Simulation summary

compound  symmetry  system  functional  result  lab value
CaB2C14  Cmm2  -  DFT (r2SCAN)  E_compound − E_competing phases 45 meV atom⁻¹  -
BiScSe3  R3m  -  DFT (r2SCAN)  cell volume per atom 27.4 Å^3/atom  -
BeSnTe2  P3m1  -  r2SCAN+rVV10  bulk modulus B 39 GPa  -
FeTiTe  F-43m  -  hybrid DFT (HSE06)  computed minimum direct band gap 2.63 eV  -
Sr6PbFe4O10Br4Cl2  P-4m2  -  r2SCANh  computed band gap in the presence of spin-orbit coupling 2.38 eV; theoretical density 4.83 g/cm3; E_compound − E_competing phases 48 meV atom⁻¹  -
In2S3  R-3m  -  DFT (r2SCAN)  shear modulus μ 16 GPa; E-modulus 40 GPa  -
ReAlSi  I4mm  -  Meep, on r2SCAN with the gap of HSE06  polarization extinction ratio (PER) of the wire grid at 365 nm 21.9 dB; WGP transmission T (λ = 365 nm) 48 %  -
MgZr2N3  C2/m  -  DFT (r2SCAN)  E_f -1.71 eV per atom  -
CsPrCuTe3  Cmcm  (110) surface  r2SCAN+rVV10  work function φ 4.52 eV  -
HfNS  P-3m1  -  r2SCAN+rVV10  cell volume per atom 15.4 Å^3/atom  -
Lu2HfO5  Cmcm  temperature: 300  DFT (r2SCAN)  c-axis lattice thermal conductivity at room temperature from the Boltzmann transport equation with r2SCAN 14.86 W/mK  -
Cs5Co9CuAs10  I-4  -  DFT (r2SCAN)  largest site-resolved magnetic moment 1.20 μ_B; J_s 0.00 T; absolute spin polarisation at the Fermi level 0.00 %; energy gain of the FM state over the most stable alternative spin configuration -15 meV per magnetic atom  -
HfZrSe2  P-6m2  -  hybrid DFT (HSE06)  computed bandgap 0.00 eV  -
OsBeSi  Fdd2  -  DFT (r2SCAN)  cell volume per atom 11.3 Å^3/atom  -
LuNiO3  P21/c  -  r2SCAN+U  largest site-resolved magnetic moment 1.49 μ_B; J_s 0.23 T; energy gain of the FM state over the most stable alternative spin configuration 24 meV per magnetic atom  ordered moment = 1.4 μB (monoclinic P21/n, for Ni, larger-moment Ni site, charge-ordered)
MgWO4  C2/m  -  r2SCAN+U  computed minimum direct band gap 4.41 eV; computed band gap in the presence of spin-orbit coupling 4.19 eV  MgWO4 (P2/c): optical gap = 4.17 eV (at an unstated temperature, by ultraviolet–visible spectroscopy, on a sample made by solid-state reaction); MgWO4 (wolframite, monoclinic, P2/c): band gap = 4.06 eV